Simulation summary

C12H24MnN6O2S4 (space group P2_1/c)
functional: HSE06+D3(BJ)
calculated electronic band gap: 4.51 eV

NbBiO4 (space group Cmc2_1), uniaxial strain ε = -1% along [010]
functional: HSE06
calculated electronic band gap: 3.61 eV
expt.: unstrained NbBiO4 (phase not stated): band gap = 2.6 eV

H4Hg2N2BrCl (space group Pmm2), under biaxial strain of +2.4% in the (001) plane, other dimensions fixed
functional: DD-r²SCANH
calculated electronic band gap: 4.35 eV

V2O5 (space group C2/c), in the unit cell of Ta2O5
functional: GW (G0W0 from r²SCAN)
calculated electronic band gap: 2.55 eV
expt.: unstrained V2O5 (Pmmn): band gap = 2.23 eV

AuRbF6 (space group R-3), +1% (0001) biaxial strain
functional: HSE06
calculated electronic band gap: 4.57 eV

CuAgIrBr6 (space group R3), +1.2% biaxial strain in the (0001) plane
functional: r²SCAN+D3(BJ)
calculated electronic band gap: 0.00 eV

BiEuLi (space group P6_3/mmc)
functional: MGGAC
calculated electronic band gap: 0.00 eV

Au8Zr (space group I4/mmm)
functional: r²SCAN
calculated electronic band gap: 0.00 eV

Sn2SeTe, sheet, -1% equibiaxial in-plane strain
functional: evGW0@r²SCAN
calculated electronic band gap: 1.46 eV

CdZn3SSe3 (space group Cm)
functional: LDA
calculated electronic band gap: 1.07 eV

Ca3GeO (space group Imma)
functional: r²SCAN+D3(BJ)-ATM
calculated electronic band gap: 0.36 eV
expt.: optical gap = 0.8 eV (from a Tauc plot for a direct gap, at room temperature, by diffuse reflectance, on a pressed powder)

LaYMnRh2 (space group Pmmm)
functional: PBEsol+DMFT
calculated electronic band gap: 0.00 eV

Zn2Be2STe3 (space group Pmm2), at 2 GPa
functional: HSE06
calculated electronic band gap: 2.34 eV

CdCa2PSb (space group Cmc2_1), uniaxial strain ε = +0.5% along [100]
functional: HSE06
calculated electronic band gap: 1.42 eV

GaTlSSe (space group P6_3mc), +3.6% uniaxial deformation along [11-20], cell otherwise fixed
functional: HSE06+D3
calculated electronic band gap: 0.77 eV

CaPb2B6O12 (space group R-3), -0.75% (0001) biaxial strain
functional: revM11
calculated electronic band gap: 10.68 eV

Mn3CrV2 (space group R-3m)
functional: HSE06
calculated electronic band gap: 0.00 eV

2H-TaTe2 (space group P6_3/mmc)
functional: HSE06+D3(BJ)
calculated electronic band gap: 0.00 eV
expt.: TaTe2 (C2/m): band gap = 0 eV (metallic, no gap)

CuRbCs4Sb2 (space group R-3m)
functional: HSE06
calculated electronic band gap: 1.19 eV

Si3GeC6 (space group Cm), uniaxial strain ε = +1.2% along [100]
functional: HSE06
calculated electronic band gap: 1.22 eV

PtZrHfS6 (space group Cm)
functional: rVV10
calculated electronic band gap: 0.99 eV

VZrHf2N4 (space group Pmmm), at 6 GPa
functional: PBEsol+DMFT
calculated electronic band gap: 0.00 eV

MgCu2GeSe4 (space group I-4)
functional: WC
calculated electronic band gap: 0.33 eV

Ru2Co2Ni3 (space group Cmmm), on the lattice of Fe2Co2Ni3
functional: PBEsol+DMFT
calculated electronic band gap: 0.00 eV

AgCuGa2O4 (space group P-6m2)
functional: evGW0@r²SCAN
calculated electronic band gap: 1.58 eV

SrCaSCl2 (space group P2/m)
functional: SOGGA11-X
calculated electronic band gap: 6.59 eV

Al8N4AsP3 (space group Cm)
functional: r²SCAN+rVV10
calculated electronic band gap: 0.34 eV

TiTcNiAl (space group F-43m), on the lattice of TiTcPtAl
functional: PBEsol
calculated electronic band gap: 0.00 eV

SnAu2SbBi2 (space group Cm), at 3 GPa
functional: HSE06
remark: doubtful: it relaxed to a cell whose proportions differ from the given one's by over 8%
calculated electronic band gap: 0.00 eV

GaBN2 (space group P3m1), +1% (0001) biaxial strain
functional: QSGW
calculated electronic band gap: 5.57 eV

Sr3N2 (space group C2/m), uniaxial strain ε = +3% along [100]
functional: PBEsol
calculated electronic band gap: 0.58 eV

CuSbF6 (space group P3m1)
functional: r²SCAN+D3(BJ)
calculated electronic band gap: 0.00 eV